DFT results

HfSiS (P4/nmm) | PBE+D3(BJ) | V/N 16.3 Å3/atom [expt.: volume 16.52 Å³/atom (diffraction)]